{"formula": "RbBaAg2Te4", "sg": "I4mm", "xc": "r2SCAN", "mean atomic volume [Å^3/atom]": 32.7}
{"formula": "SrFe2(P2O7)2", "sg": "P-1", "xc": "HSE06", "mean atomic volume [Å^3/atom]": 12.4, "expt.": "volume 12.15 Å³/atom (298 K, diffraction)"}
{"formula": "Sc2Rh3In", "sg": "R-3m", "xc": "r2SCAN", "mean atomic volume [Å^3/atom]": 17.6}
{"formula": "Bi6WO12", "sg": "R-3", "xc": "r²SCAN+rVV10", "mean atomic volume [Å^3/atom]": 15.2}
{"formula": "CeCuGeH", "sg": "P-3m1", "xc": "HSE06", "mean atomic volume [Å^3/atom]": 16.3}
{"formula": "Cu2Ga2TeS3", "sg": "C2", "xc": "r²SCAN+rVV10", "mean atomic volume [Å^3/atom]": 20.3}
{"formula": "CrTiTe4", "sg": "C2/m", "xc": "r²SCAN+rVV10", "mean atomic volume [Å^3/atom]": 26.8}
{"formula": "Pd3Ag4", "sg": "R-3m", "xc": "r2SCAN", "mean atomic volume [Å^3/atom]": 16.1}
{"formula": "K2Ag2ZrSe4", "sg": "C222", "xc": "r²SCAN+rVV10", "mean atomic volume [Å^3/atom]": 28.3}
{"formula": "BaCo2(AsO4)2", "sg": "R-3", "xc": "r²SCAN+U", "mean atomic volume [Å^3/atom]": 13.1, "expt.": "volume 13.08 Å³/atom (293 K, diffraction)"}
{"formula": "YMoN3", "sg": "C2/c", "xc": "r2SCAN", "mean atomic volume [Å^3/atom]": 14.9}
{"formula": "BaBiO3", "sg": "R3", "xc": "r2SCAN", "mean atomic volume [Å^3/atom]": 18.2, "expt.": "BaBiO3 (C2/m): volume 16.42 Å³/atom (diffraction)"}